Calculated properties

Formula; Symmetry; Case; Theory; Mean atomic volume [Å³ per atom]; measured
NaLi2As; Fm-3m, No. 225; -; LDA; 15.5; -
rock-salt TaC; Fm-3m; -; r2SCAN; 11.1; volume 11.04 Å³/atom (diffraction)
wurtzite aluminum arsenide; -; -; PBEsol; 22.9; AlAs (F-43m): volume 22.67 Å³/atom (diffraction)
BeZnS2; P-4m2, No. 115; under uniaxial strain of -0.5% in the [100] direction; PBE; 17.2; -
Li2RhAl; F-43m, No. 216; -; PBEsol; 13.1; volume 13.57 Å³/atom (diffraction)
Al2InN3; P-3m1, No. 164; -; PET-MAD-S 1.6 (machine-learned potential); 9.7; -
NiSi3P4; I-42m, No. 121; (001)-plane biaxial strain: -1.5%; PBEsol; 17.0; unstrained NiSi3P4 (I-42m): volume 17.22 Å³/atom (diffraction)
B2 ruthenium aluminide; -; -; PET-MAD-S 1.6 (machine-learned potential); 13.2; volume 13.39 Å³/atom (diffraction)
perovskite KZnF3; Pm-3m; at 6 GPa; PBE+D3(BJ); 12.9; KZnF3 (Pm-3m) at ambient pressure: volume 13.29 Å³/atom (diffraction)
Ta2VB6; R-3m, No. 166; -; PBEsol; 8.7; -
aluminum nitride (AlN); -; under uniaxial strain of -1.2% in the [1-100] direction; MEAM (force field); 10.4; unstrained AlN (P63mc): volume 10.43 Å³/atom (diffraction)
CdMgSSe; P3m1, No. 156; -; PBEsol; 25.4; -